Computed values

Experimentally, bulk ZrS2 (1T octahedral layered, P-3m1) has a band gap of 1.68 eV. With LDA, we obtain for the (001) ZrS2 surface (space group Fd-3m) (10.3 Å thick layer) a theoretical band gap of 0.58 eV. Calculations on Hf3ZrC2N2 (space group C2/m) with TM (remark: doubtful: it includes the strain energy of another functional's geometry) yield a formation energy of -1.53 eV per atom. Calculations on the (110) Ga2InSb3 surface (space group Cmc2_1) (8.6 Å thick layer) with LDA yield an ionization energy of 4.84 eV. Calculations on the (100) Hg4CdSe4Te surface (space group I-4m2) (4.4 Å thick layer) with HSE06 yield an electron affinity of 3.82 eV. With SevenNet-0 (machine-learned potential), we obtain for neutral gallium on the aluminum site (site 1 of 3) in Al4Ga3ZnSr2 (space group P-4m2) (relative to the pure elements, supercell of 40 atoms) a formation energy of -0.12 eV. With HSE06, we obtain for phosphorus substituting for oxygen in SnLa3O2 (space group I4/mmm) (1 out of 10) a substitution energy of 4.34 eV. Calculations on CoZrGe (space group P4/nmm) with TM yield a theoretical band gap of 0.00 eV. Calculations on AlGaSe3 (space group Cc) with PBEsol+D3(BJ) (remark: doubtful: it includes the strain energy of another functional's geometry) yield a formation energy of -0.64 eV per atom. Calculations on AlHg2Cu5 (space group Fmmm) with WC yield a density of states within about 0.4 eV of the Fermi level of 0.240 states/eV per atom. With r2SCAN, we obtain for the (110) surface of Y3ZnGa2 (space group P4/mmm) (7.4 Å film) (remark: doubtful: the cell's symmetry or starting geometry may have kept it from a lower structure) a density of states within about 0.2 eV of the Fermi level of 0.834 states/eV per atom. With LDA, we obtain for cadmium substituting for indium (site 4 of 4) in Ga2In4N3As3 (space group P3m1) (1 out of 16) a density of states within about 0.4 eV of the Fermi level of 0.153 states/eV per atom. Calculations on FeZr6Si2 (space group P31m) with LDA yield a density of states within about 0.4 eV of the Fermi level of 1.056 states/eV per atom. With r2SCAN, we obtain for the neutral germanium self-interstitial in Cu4PdCa2Ge3 (space group P-4m2) (relative to the pure elements, supercell of 30 atoms) a formation energy of 1.50 eV. Calculations on the neutral platinum vacancy (site 2 of 3) in Pt4La2GeSi3 (space group P-4m2) (calculated in a cell of 30 atoms) with PBEsol yield a density of states within about 0.4 eV of the Fermi level of 0.483 states/eV per atom. Calculations on a neutral carbon interstitial in SnZn5Ca6 (space group Immm) (calculated in a cell of 24 atoms) with HISS yield a density of states within about 0.4 eV of the Fermi level of 0.371 states/eV per atom. Calculations on AgCaSb (space group Pnma) with SevenNet-l3i5 (machine-learned potential) yield a formation energy of -0.70 eV per atom.